First-principles data

According to optB86b-vdW, B2 IrSc has a lattice constant a of 3.205 Å. As measured, it has a = 3.206 Å (diffraction).
At the vdW-DF3-opt2 level, CaGeO3 perovskite in Pnma shows an isotropic shear modulus of 105 GPa, an isotropic Young's modulus of 263 GPa, an isotropic Poisson's ratio of 0.253, an elastic constant C11 of 299 GPa, an elastic constant C12 of 111 GPa and an elastic constant C13 of 106 GPa. As measured, it has a shear modulus of 109.5 GPa (ultrasonic interferometry with synchrotron X-rays).
According to revTPSS, 3C-CSi has a volume of 10.3 Å³/atom. Experimentally, it has a volume of 10.35 Å³/atom (diffraction).
At the optB88-vdW level, perovskite MnO3Tb shows a lattice constant a of 5.887 Å, a lattice constant b of 7.370 Å and a lattice constant c of 5.268 Å. Experimentally, MnO3Tb (Pnma) has a = 5.856, b = 7.401, c = 5.302 Å (diffraction, on the paper's own axes).
At the HSE06+D3 level, Li2O4W-I shows a lattice constant a of 14.174 Å and a lattice constant c of 9.470 Å. Experimentally, it has a = 14.376, c = 9.616 Å (powder X-ray diffraction).
According to HSE06, corrected for spin-orbit coupling, stibiocolumbite (NbO4Sb) has a calculated band gap of 3.69 eV. Experimentally, it has a band gap of 3.1 eV (powder).
According to LDA, filled skutterudite CeFe4P12 has a lattice constant a of 7.657 Å. Measurements on it find a = 7.786 Å (filled skutterudite, cubic, single crystal, 150 K, synchrotron X-ray azimuthal scan of 002 reflection at 7161.2 eV).
At the revPBE+D3 level, the cesium zinc tin selenide Cs2ZnSn3Se8 in P212121 shows a lattice constant a of 7.814 Å, a lattice constant b of 12.400 Å and a lattice constant c of 18.351 Å. Experimentally, it has a = 7.815, b = 12.653, c = 18.375 Å (293 K, diffraction, on the paper's own axes).
According to HSEsol, CoSb3 in Im-3 has an isotropic shear modulus of 73.8 GPa, an isotropic Young's modulus of 179 GPa, an isotropic Poisson's ratio of 0.211, an elastic constant C11 of 226 GPa, an elastic constant C12 of 41.6 GPa and an elastic constant C13 of 41.6 GPa. In experiments on it, the shear modulus is 57 GPa (skutterudite, 298 K, 95% dense), the Young's modulus is 148 GPa (ultrasound and nanoindentation) and the Poisson's ratio is 0.23 (skutterudite, 298 K, 99% dense).
According to r²SCAN, the lithium indium sulfide LiInS2 in Pna21 has a cohesive energy of 3.60 eV per atom.
According to revPBE+D3, thiospinel CuS4V2 has a volume of 16.0 Å³/atom.
At the r²SCAN level, spinel Mn2O4Zn (remark: in its own antiferromagnetic order) shows a magnetic moment of 0.00 μB/atom.
According to vdW-DF-cx, D022 Al3Ta in I4/mmm has a lattice constant a of 3.840 Å and a lattice constant c of 8.521 Å. Experimentally, it has a = 3.839, c = 8.535 Å (D022).
According to r²SCAN, Cs3I9Sb2 in P-3m1 has a lattice constant a of 8.541 Å and a lattice constant c of 10.513 Å. When it is measured, a = 8.407, c = 10.399 Å (layered polymorph, 300 K, powder XRD).
At the rVV10 level, orthorhombic BaBr2 shows a formation energy of -2.30 eV/atom. As measured, it has a formation enthalpy of -757.3 kJ/mol (298 K).
According to B3LYP, monoclinic NiP2 in C2/c (on the r2SCAN structure) has a calculated least direct gap of 1.90 eV. Experiment gives it an optical gap of 0.73 eV (298 K).
At the BLYP level, fcc HPd (remark: from a calculation that gave no moduli) shows an elastic constant C11 of 141 GPa, an elastic constant C12 of 146 GPa, an elastic constant C13 of 146 GPa, an elastic constant C33 of 141 GPa, an elastic constant C44 of 47.8 GPa and an elastic constant C66 of 47.8 GPa.
According to BLYP, B3Cd4LuO10 in Cm has a volume of 12.6 Å³/atom. As measured, it has a volume of 11.77 Å³/atom (293 K, diffraction).
According to revPBE, CdCl2-type I2Ni (remark: it relaxed far from the starting structure) has a volume of 43.8 Å³/atom.
According to r2SCAN+D4, the potassium copper gallium selenide K2CuGa3Se6 in C2/c has a formation energy of -0.94 eV/atom.
According to HSEsol, Mo has a magnetic moment of 0.00 μB/atom.
According to HSEsol, NaCrSi2O6 in C2/c has an isotropic shear modulus of 81.7 GPa, an isotropic Young's modulus of 205 GPa, an isotropic Poisson's ratio of 0.252, an elastic constant C11 of 236 GPa, an elastic constant C12 of 98.0 GPa and an elastic constant C13 of 63.1 GPa.
According to BLYP, hcp Tl has a bulk modulus of 18 GPa. Experiment gives it a bulk modulus of 35.9 GPa (300 K).
According to r2SCAN0, alpha-MoO3 has a lattice constant a of 14.474 Å, a lattice constant b of 3.650 Å and a lattice constant c of 3.903 Å. Experiment gives it a = 13.855, b = 3.696, c = 3.963 Å (diffraction, on the paper's own axes).
At the r2SCAN+D4 level, intermetallic Pd2HfGa in Fm-3m shows a formation energy of -0.74 eV/atom.
According to PBE, h-MnO3Y in P63cm (remark: in its own antiferromagnetic order) has a magnetic moment of 0.00 μB/atom. As measured, MnO3Y (hexagonal, P63cm) has a saturation moment per atom of 0.04 μB (in a saturating field, average per Mn over oxygen-deficient strained film on Al2O3 with coexisting ferromagnetic and antiferromagnetic regions, SQUID magnetometry).
According to r2SCAN+D3, intermetallic YGa2 in P6/mmm has a volume of 20.5 Å³/atom. In experiments on it, the volume is 21.05 Å³/atom (diffraction).
At the r2SCAN+D3 level, alpha-C2Gd shows a lattice constant a of 3.703 Å and a lattice constant c of 6.249 Å. Experimentally, it has a = 3.72, c = 6.27 Å (CaC2 type).
According to vdW-DF-cx, intermetallic MnNi in P4/mmm has a spin moment of Mn of 2.92 μB and a spin moment of Ni of 0.00 μB. When MnNi (CuAu (L1_0) type, P4/mmm) is measured, the ordered moment is 4 μB (for Mn, 77 K, neutron diffraction).
At the rev-vdW-DF2 level, elpasolite AgBiCl6Cs2 shows an elastic constant C33 of 48.0 GPa, an elastic constant C44 of 8.4 GPa and an elastic constant C66 of 8.4 GPa. As measured, AgBiCl6Cs2 (Fm-3m) has a C44 of 8.6 GPa (give or take 1, at 293 K, by Brillouin light scattering, on a single crystal).
According to PBEsol, CdI2-type I2Mg has a lattice constant a of 4.131 Å and a lattice constant c of 7.032 Å. In the lab, it shows a = 4.14, c = 6.9 Å (CdI2 type).
At the r2SCAN+rVV10 level, hexagonal La2O3 in P-3m1 shows a volume of 16.2 Å³/atom. When La2O3 (Ia-3) is measured, the volume is 18.62 Å³/atom (diffraction).